DFT results

Calculations on VRuCoAl (P4mm, No. 99) with PBEsol yield a net moment of 0.25 μB per atom.

Calculations on Li₂CaMgCl₆ (R3, No. 146) with PBEsol (remark: without LO-TO splitting) yield a top optical phonon of 316 cm⁻¹.

Calculations on Zr₂CN (C2/m, No. 12) with LDA (remark: doubtful: it includes the strain energy of another functional's geometry) yield an energy of formation of -1.73 eV per atom.

With LDA, we obtain for Co2CuAl3 (P4/mmm) (-0.75% biaxial strain in the (100) plane) a volume of 11.3 Å³ per atom.

With r2SCAN+D3(BJ), we obtain for C₈H₁₂Cl₄N₄O₂V₂ (P1̄, No. 2) (1 GPa) a theoretical band gap of 2.12 eV.

With r²SCAN, we obtain for Mg₆SnAl (P4/mmm, No. 123) (fixed Mg₆GaAl cell) (remark: doubtful: the k-mesh, or the interpolation on it, may be too coarse) an elastic constant C44 of 28.14 GPa.

Calculations on Fe₂AuNi₄ (Imm2, No. 44) with BEEF-vdW (remark: doubtful: it includes the strain energy of another functional's geometry) yield an energy of formation of 0.07 eV per atom.

With r²SCAN, we obtain for Ti₄NbW₃Cu₄ (Fmm2, No. 42) a volume of 14.8 Å³ per atom.

Calculations on B2 MnNi (Pm3̄m, No. 221) with r²SCAN (remark: without LO-TO splitting) yield a top optical phonon of 257 cm⁻¹.

Calculations on β-CsPbBr₃ (+2.4% (001) biaxial strain, out-of-plane dimension fixed) with r²SCAN yield a hole mass (harmonic mean over directions) of 0.244 m_e, an energy relative to the unstrained cell of 5.427 meV/atom and a mean in-plane stress, positive in tension of 0.883 GPa. Measurements on unstrained CsPbBr3 (Pnma) find a hole mass of 0.24 m_e (single crystal, angle-resolved photoelectron spectroscopy).

Calculations on NaAcFeH₆ (P3m1, No. 156) with mBEEF yield a mean electron mass of 1.06 electron masses.

With rev-vdW-DF2, we obtain for VSn₂Se₆ (C2/m, No. 12) (uniaxial [010] strain of +3%) a density of states within about 0.2 eV of the Fermi level of 0.595 states/eV per atom, a spin polarisation near the Fermi level of 50.83 %, a largest spin moment on one atom of 0.987 μB, an energy relative to the unstrained cell of 4.010 meV/atom and a uniaxial stress, positive in tension of 1.683 GPa.